DFT results

compound	symmetry	case	functional	remark	calculated band gap [eV]	experiment
D019 MoIr3	-	-0.5% equibiaxial strain in (0001)	r2SCAN	-	0.00	-
Ti2W2Co2NiPt	Cmmm, #65	+1% equibiaxial strain in (001)	mBEEF	-	0.00	-
Sn2Ge5Se7	R-3m, #166	(0001)-plane biaxial strain: +3%, cell clamped out of plane	HSE06	-	0.00	-
Ag2ZnSiO4	Pc	+1.5% biaxial strain in the (010) plane	HSE06	-	2.25	-
ScNbRuIn	P4mm, #99	+1.6% uniaxial deformation along [100]	HSE06	-	0.00	-
Cr2NiAg	P4/mmm	-	HSE03	-	0.00	-
In6N2P3As	Cm, #8	-	LDA	-	0.00	-
ordered Mg0.25Zn0.75Ni	P4/mmm, #123	lattice fixed to that of MgPd4Zn3	r2SCAN+rVV10	-	0.00	-
Ta3Ru3AgAl	Pmm2	on the lattice of Mo3Ru3AgAl	r2SCAN	-	0.00	-
ZnIrF6	P-31c	-	HISS	doubtful	3.22	-
thiogallate-type cadmium aluminum selenide	-	(001)-plane biaxial strain: +1.6%, cell clamped out of plane	LDA	-	1.73	unstrained CdAl2Se4 (I-4): band gap 3.08 eV (13 K, optical energy gap)
C18H12P4	P-1, #2	P = 2 GPa	r2SCAN0	-	1.61	-
Au2Ag6P	Immm, #71	-	HSE06	-	0.00	-
oP10-iron tetraboride	-	+2% uniaxial deformation along [010]	MS2	-	0.00	unstrained FeB4 (Pnnm): band gap 0 eV (a metal, no gap)
C2Cl16Si6	P-1	at 1.5 GPa	GW (G₀W₀@r2SCAN)	-	7.25	-
TiFePd2	I4/mmm, #139	-	HSE06	-	0.00	-
NbTa2SiC4	P3m1	-	HSE06	-	0.00	-
BaAu2VSe4	I222, #23	ferromagnetic	HSE06	doubtful	0.21	-
BaBe2ZnB2O6F2	P-3, #147	P = 2 GPa	HSE06	-	7.31	-
C18H12N6NiS4	P-1, #2	-	HISS	-	2.40	-
In4AlP4Sb	R3m, #160	-0.5% uniaxial deformation along [0001]	PBEsol	-	0.00	-
Sc2Ru3Co	R-3m, #166	-1% uniaxial deformation along [0001]	WC	-	0.00	-
AlB5N6	P3m1	-3.6% biaxial strain in the (10-10) plane	vdW-DF-C09	-	3.24	-
TaVSi3C5	Cm, #8	-	r2SCAN	-	0.00	-
Hf2Ti2IrCu	P4/mmm, #123	-3.6% equibiaxial strain in (001)	TM	-	0.00	-
HfCu4Zn	F-43m, #216	-1.5% uniaxial deformation along [110]	vdW-DF3-opt1	-	0.00	-
TiSeTe	P3m1, #156	-	rev-vdW-DF2	-	0.00	-
Y2TaNbSn2	P-4m2	-	HISS	-	0.00	-
MgHg3S2Se2	R3m, #160	-2% equibiaxial strain in (0001)	HSE06	-	0.51	-
SrCaPt6Al4	P6/mmm, #191	-	HISS	-	0.00	-
Co2AsO6	P-31m, #162	-	PBEsol	-	0.00	-
Co2Pt3Ni2	I4mm, #107	+2.4% uniaxial deformation along [110]	r2SCAN	-	0.00	-